DFT results

Formula; Space group; Case; Method; Remark; Result; measured
tetragonal NbOCl₃; P4̄2₁m, tetragonal; +3.6% uniaxial deformation along [100]; r2SCAN+D3(BJ); doubtful: the result may have an error that comes from the set-up or the analysis; average electron effective mass 4.95 m0; -
Cs2TlFeF6; Fm-3m; -; PET-OMat-S (machine-learned potential); without LO-TO splitting; ω_max(Γ) 478 cm-1; -
NbWCo4; P-6m2; -; PET-OMat-S (machine-learned potential); without LO-TO splitting; ω_max(Γ) 375 cm-1; -
orthorhombic Li₂CuO₂; Immm, orthorhombic; -; revPBE; -; net magnetic moment μ 0.20 μ_B/atom; saturation moment per atom 0.198 μB (single crystal, in a saturating field, 1.45 K, pulsed-field magnetization to 60 T)
hexagonal ScHf₅; P6̄2m, hexagonal; at a pressure of 1 GPa; GGA-PBE; -; relative volume change -0.992 %; -
monoclinic InNbO₂Te₂; P2₁, monoclinic; -; GGA-PBEsol; -; calculated energy band gap 0.38 eV; -
orthorhombic NbTaTi₂Si₄; Pmmm, orthorhombic; -; GGA-PBEsol; -; atomic volume 14.9 Å³ per atom; -
rhombohedral CdMn₃Te₄; R3m, rhombohedral; -; GGA-PBE; -; atomic volume 33.3 Å³ per atom; -
orthorhombic TaVO₅; Pmc2₁, orthorhombic; in the TaNbO₅ lattice; GGA-PBEsol; -; average electron effective mass 1.10 m0; -
LiPt; P213; -; GGA-PBE; doubtful: it includes the strain energy of another functional's geometry; formation energy -0.36 eV atom⁻¹; -
Sb2SSeTe; -; sheet, +3% biaxial strain in its plane; LDA; -; "E_strain 13.41 meV per atom; mean in-plane stress (σxx + σyy)/2 (negative in compression) 2.540 N/m"; -
orthorhombic MoO₂; Pbcn, orthorhombic; at a pressure of 5 GPa; GGA-PBE; -; "ρ 6.573 g/cm³; average distance from each atom to its closest neighbor 1.994 Å; shortest Mo nearest-neighbor distance 1.994 Å"; MoO2 (monoclinic, P21/c) at ambient pressure: density 6.34 g/cm³